First-principles data

compound	space group	case	method	V/N [A^3/atom]	experimental value
(TixMg1−x)2Rh (x = 0.238)	I4/mmm	random solid solution	r2SCAN meta-GGA	16.7	-
SrxBa1−xGd2O4 (x = 0.625)	Pnma	random solid solution	r2SCAN meta-GGA	15.5	-
ScAl3C3	P63/mmc	-	r2SCAN meta-GGA	11.6	volume = 11.68 Å³/atom (diffraction)
Cu2Cd0.6Zn0.4GeTe4	I-42m	random solid solution	r²SCAN+rVV10	27.6	-
rock-salt ScN	Fm-3m	-	r2SCAN meta-GGA	11.4	volume = 11.39 Å³/atom (diffraction)
beta-GaSe	P63/mmc	-	r²SCAN+rVV10	24.6	volume = 24.13 Å³/atom (diffraction)
Ca(VxSc1−x)2O4 (x = 0.75)	P21/c	random solid solution	r²SCAN+U	10.9	-
Ca0.492Sr0.508O	Fm-3m	random alloy	r2SCAN meta-GGA	15.5	-
ScxHf1−xCoGe (x = 0.75)	Pnma	random solid solution	r2SCAN meta-GGA	15.3	-
FePO4-II	-	-	r²SCAN+U	10.8	FePO4 (P3121): volume = 13.62 Å³/atom (173 K, diffraction)
ZnV3O8	P1	-	r2SCAN meta-GGA	11.5	ZnV3O8 (Iba2): volume = 12.44 Å³/atom (diffraction)
Zr4.333Nb1.667Ni16Ge7	Fm-3m	random solid solution	r2SCAN meta-GGA	13.1	-